Formula, Symmetry, Case, Functional, Theoretical smallest direct gap [eV], experiment
ordered Sc0.8In0.2N, "C2/m, no. 12", -, PBE, 1.354, -
MnSiN2, Pna21, +1% biaxial strain in the (010) plane, r²SCAN, 2.780, -
hafnium silicate (HfSiO4), "Cmmm, no. 65", -, PBE, 1.833, -
RbKTiCl6, "F-43m, no. 216", "ε_[001] = -0.5%, uniaxial", GW (G0W0@PBEsol), 4.702, -
NaLaZr2O6, "Pmm2, no. 25", -, HSE06@PBE, 5.672, -
ordered Ga0.5In0.5N, "P-4m2, no. 115", 1.5 GPa, HSE06, 1.408, "Ga0.5In0.5N (alloy, wurtzite, P63mc): band gap = 1.75 eV (film, 295 K, optical absorption)"
ordered W0.25Mo0.75S2, "Imm2, no. 44", "ε_[100] = -0.75%, uniaxial", GFN1-xTB (tight binding), 1.558, -
ordered Ge0.2Si0.8C, "I-4m2, no. 119", "uniaxial [110] strain of +2.4%, laterally clamped", r²SCAN+D3(BJ), 1.832, -